Computed values

AlN (space group F-43m) by GW (G₀W₀@PBE) → theoretical smallest direct gap 5.567 eV; vs observed: AlN (F-43m): smallest direct gap 5.93 eV (film, spectroscopic ellipsometry)
ordered AgInSe0.5S1.5 (space group C2) by r²SCAN+D3(BJ)-ATM → electron effective mass 0.12 electron masses
Cd1 Sn1 Te2 (space group R-3m), shear strain of +3.38% between the [0001] and [11-20] directions by DFT-PBEsol → mean distance to the nearest neighbour 2.998 Å, shortest distance from Sn to its first shell of neighbours 3.090 Å, longest distance from Sn to its first shell of neighbours 3.147 Å
ordered W0.25Mo0.75S2 (space group Pmm2), (010) biaxial strain, ε = +2% by DFT-PBE → theoretical band gap 0.62 eV